Mg2HgSSe2 [Cmc21] by SevenNet-l3i5 (machine-learned potential) → bulk elastic modulus 46 GPa
BaSrLi2P2 [P-3m1] by LDA → Debye temperature from elastic constants 368.6 K
Pb4SSeTe2 [P2/m] by PBEsol → average volume per atom 30.1 Å³ per atom
Ag3PSe4 [P-43m] by SG4 → bulk elastic modulus 56 GPa
Ta2Nb2MoP5 [P-6m2], P-6m2 order with 20% unlike pairs by PBEsol → mean density of states in a window of roughly ±0.4 eV centred on E_F 0.298 states/eV per atom, energy relative to the P-6m2 ordering with 13% unlike pairs -3.446 meV/atom
HgGeSe [Pmn21], +2.4% biaxial strain in the (001) plane by PBEsol → maximum distance from Ge to its first-shell neighbors 3.059 Å, ε_⊥ (normal to the (001) plane) -0.118 %
Sn2Ge5Se7 [R-3m], +1.5% biaxial strain in the (0001) plane by PBEsol → calculated bandgap 0.00 eV
Cs2PdF3I [Amm2] by r2SCAN → average volume per atom 26.6 Å³ per atom
Fe2RhCo2NiGa2 [P-4m2] by HISS → net magnetic moment μ 1.38 Bohr magnetons per atom
LaCrO4 [I41/a], spins ferromagnetic by r2SCAN → mean density of states in a window of roughly ±0.4 eV centred on E_F 0.289 states/eV per atom, spin polarization around the Fermi energy 99.98 %, maximum site-projected spin moment 0.979 Bohr magnetons
Sr2Pd2TeSeO12 [C2] by MACE-MPA-0 (machine-learned potential) → lowest zone-centre optic mode frequency (negative when imaginary) 60.11 cm^-1
ScZrBi [I4/mmm] by vdW-DF2 → lowest zone-centre optic mode frequency (negative when imaginary) 54.11 cm^-1
Ta2TiMo9 [Immm] by r2SCAN → mean density of states in a window of roughly ±0.4 eV centred on E_F 0.525 states/eV per atom
Hf3RhFe2Al3 [P-62m] by PBEsol → bulk elastic modulus 163 GPa
AgAlS2 [Pna21], +1.5% uniaxial strain along [001] by r2SCAN+SOC → CBM effective mass 0.24 mₑ
Hf2CoIn [P4/mmm] by PET-OMat-S (machine-learned potential) → lowest zone-centre optic mode frequency (negative when imaginary) 60.08 cm^-1
CdHgSeTe [Pmm2] by PET-MAD-S 1.6+D3(BJ) (machine-learned potential) → average volume per atom 31.7 Å³ per atom
LiSrHfNbO6 [F-43m] by SOGGA11 → average volume per atom 13.2 Å³ per atom
LiNbCoAl [P-43m] by LAK → mean density of states in a window of roughly ±0.4 eV centred on E_F 0.512 states/eV per atom
Ba3In2O6 [I4/mmm] by PBEsol → formation energy per atom -2.27 eV per atom
LiScZr2O6 [R3] by PBEsol → calculated lowest direct bandgap 4.374 eV
YbPt3B2 [P6/mmm] by PET-OMat-S (machine-learned potential) → elastic modulus C44 51.89 GPa, Poisson's ratio from the Hill-averaged bulk and shear moduli 0.326, polycrystalline P-wave velocity 4.565 km s⁻¹, v_t (polycrystal) 2.321 km s⁻¹, Debye temperature from elastic constants 321.0 K
Ba2Ca2AsBiS [I4mm] by HSE06 → calculated lowest direct bandgap 1.033 eV, hole eff. mass (directional harmonic avg.) 0.286 mₑ
C24H56BiI9N4 [P-1], +3% uniaxial strain along [010] by PBEsol → calculated bandgap 2.10 eV; vs experimental value: unstrained C24H56BiI9N4 (P-1): optical gap = 1.58 eV (absorption onset)